Calculated properties

Ru<sub>3</sub>Pt<sub>3</sub>Hf<sub>2</sub> (space group Pmmm, #47) by DFT-r2SCAN → average DOS within approximately ±0.2 eV of the Fermi level 0.839 states/eV per atom
manganese monogermanide (space group P6/mmm, #191), non-spin-polarized by HSE12s → computed bandgap energy 0.00 eV [measured: MnGe (P213): band gap 0 eV (a metal, no gap)]
SnCs<sub>2</sub>ClBr<sub>5</sub> (space group I4mm, #107) by DFT-HSE06 → computed smallest direct gap 2.828 eV
Ti<sub>2</sub>W<sub>3</sub>Ta<sub>2</sub> (space group R-3m, #166) by DFT-PBEsol (remark: without LO-TO splitting) → highest-frequency Γ mode without LO–TO splitting 247 cm-1
Ag<sub>6</sub>SrSi<sub>2</sub> (space group P4/mmm, #123), fixed CaAg<sub>6</sub>Si<sub>2</sub> cell by WC → average DOS within approximately ±0.2 eV of the Fermi level 0.299 states/eV per atom
ZnTe (space group F-43m) by DFT-HSE06 → computed bandgap energy 2.15 eV [measured: band gap 2.2 eV (approximate)]
Pt<sub>9</sub>Ti<sub>2</sub>Mg (space group P4/mmm, #123) by EAM (force field) → lowest ω<sub>opt</sub>(Γ) (< 0 if imaginary) 45.83 cm-1
RbYIn2Br6 (space group R3), +1.6% biaxial strain in the (10-10) plane, other dimensions held by DFT-r2SCAN → strain energy per atom 1.244 meV/atom, avg. in-plane stress (+ = tension) 0.351 GPa
Cu<sub>2</sub>AgAsSe<sub>4</sub> (space group I-42m, #121), fixed AgCu<sub>2</sub>SbSe<sub>4</sub> cell by DFT-r2SCAN → B<sub>0</sub> 47 GPa
Lu<sub>2</sub>Si<sub>2</sub>S<sub>7</sub> (space group C2/m, #12) by vdW-DF-C09 (remark: doubtful: it includes the strain energy of another functional's geometry) → formation enthalpy -1.24 eV per atom
AlInNa<sub>2</sub>Se<sub>4</sub> (space group I-4, #82) by N12-SX → computed smallest direct gap 3.092 eV, harmonic mean of the directional hole effective masses 0.655 mₑ
SbNbO<sub>4</sub> (space group Cmc2<sub>1</sub>, #36) by DFT-r2SCAN → computed smallest direct gap 2.665 eV [measured: SbNbO4 (Pna21): band gap 3.12 eV (powder)]
phosphane (space group Ama2, #40) by sX-LDA → cell volume per atom 12.2 Å³ per atom
C<sub>8</sub>H<sub>12</sub>O<sub>4</sub> (space group P-1, #2), pressure: 4 GPa by rVV10 → computed bandgap energy 3.00 eV
F (space group I-43m) by HSE06+D3 → lattice parameter a 7.157 Å, D<sub>calc</sub> 1.377 g cm⁻³, average nearest-neighbor distance ⟨d<sub>NN</sub>⟩ 1.388 Å [measured: F2 (solid): density 1.9 g/cm³]
CoFe<sub>5</sub>MnGe (space group Cm, #8) by DFT-HSE06 → magnetic moment per atom 2.36 μ_B/atom